Compound  Symmetry  System  Method  Cell volume per atom [A^3/atom]  measured
tetragonal PdPtAgGa  I4/mmm, #139  -  rev-vdW-DF2  15.6  -
orthorhombic PtRh2Cd  Cmmm, #65  -  hybrid DFT (HSE06)  15.1  -
tetragonal Rb2HfClBr5  I4mm, #107  -  PET-OMAD-S (machine-learned potential)  32.4  -
tetragonal BaSrGa2  P4/mmm, #123  -  DFT (LDA)  29.3  -
SrAuSi  P63/mmc  -  HISS  24.6  -
HfZrCSe  P-6m2  -  rSCAN  16.1  -
gamma′-TiCo3  -  (111) in-plane biaxial strain of -2.4%  DFT (LDA)  10.2  unstrained TiCo3 (Pm-3m): volume = 11.38 Å³/atom (diffraction)
orthorhombic PbSi3CGe3  Pmm2, #25  -  PET-MAD-S 1.6 (machine-learned potential)  20.4  -
monoclinic K2ThCl4IBr  Cm, #8  -  DFT (r2SCAN)  35.9  -
cubic HfRhCuAl  F-43m, #216  -  DFT (r2SCAN)  15.1  -
tetragonal Mo2Ag2Cu  I4mm, #107  +0.8% [001] uniaxial strain  DFT-PBEsol  14.9  -
monoclinic tin(IV) hydride  C2/c, #15  at 1 gigapascals  rVV10  12.9  -
Lu2Si2O7  C2/m  -  DFT (r2SCAN)  12.6  volume = 12.51 Å³/atom (293 K, diffraction)
tetragonal Cs2TeBr4I2  I4/mmm, #139  -  PET-OMat-S (machine-learned potential)  43.9  -
orthorhombic Si7C  Pmm2, #25  -1.6% [100] uniaxial strain  WC  17.0  -
B2 CoGa  -  -  DFT (r2SCAN)  11.5  volume = 11.92 Å³/atom (diffraction)
RuCoNiAl3  P4mm  -  DFT (r2SCAN)  12.2  -
tetragonal Na2BaSrAs2  P-4m2, #115  -  DFT (r2SCAN)  33.0  -
tetragonal Cu2ZnBr4  P-42m, #111  at 4.5 gigapascals  HISS  22.8  -
rhombohedral cadmium metasilicate  R-3, #148  -  DFT (LDA)  10.1  CdSiO3 (P21/c): volume = 12.62 Å³/atom (293 K, diffraction)
trigonal Bi4Sb2S3  P-3m1, #164  (0001) in-plane biaxial strain of +1.5%  r²SCAN+D3(BJ)  28.7  -
NaCeS2  R-3m  -  hybrid DFT (HSE06)  24.9  -
tetragonal YVS4  I4_1/a, #88  -  DFT (r2SCAN)  21.8  -
tetragonal NbRh2Al3  P4/mmm, #123  (001) in-plane biaxial strain of -1%  r²SCAN+rVV10  14.2  -
B2 CoFe  Pm-3m  -1.2% biaxial strain in the (110) plane  DFT (r2SCAN)  11.2  unstrained CoFe (Pm-3m): volume = 11.66 Å³/atom (diffraction)
triclinic SrAs2Se2S2  P1, #1  -  PET-OMAD-S (machine-learned potential)  26.6  -
monoclinic arsenic sulfoiodide  C2/m, #12  -  rVV10  28.5  -
triclinic AsF4  P1, #1  -  MACE-MPA-0+D3(BJ) (machine-learned potential)  16.1  -
tetragonal MgZn4STe4  I-4, #82  -  MACE-MPA-0 (machine-learned potential)  28.5  -
Hf2ZrTiO8  Cmm2  -2.4% biaxial strain in the (001) plane  DFT-PBEsol  11.6  -
trigonal CsKPbF6  P3m1, #156  -  DFT (r2SCAN)  18.2  -
cubic Li2CdSn  F-43m, #216  -  DFT (r2SCAN)  19.4  -